| Crystal | Space group | Case | Functional | Result | experiment |
|---|---|---|---|---|---|
| β-HgS | F-43m | -3.6% uniaxial strain along [111] | DFT (LDA) | cell volume per atom 24.0 Å³/atom | unstrained HgS (F-43m): volume = 25.05 Å³/atom (diffraction) |
| Sr₂FeZnO₆ | Fm-3m, no. 225 | - | WC | net spin moment 0.40 μ_B/atom | - |
| Ti₉Hg₃CN₂ | P-3m1, no. 164 | - | optPBE-vdW | average DOS within approximately ±0.4 eV of the Fermi level 0.848 states/eV per atom | - |
| Rh₄PdSi₂ | R-3m, no. 166 | - | MACE-MPA-0 (machine-learned potential) | min. optical phonon freq. at Γ (imag. as negative) 113.5 1/cm | - |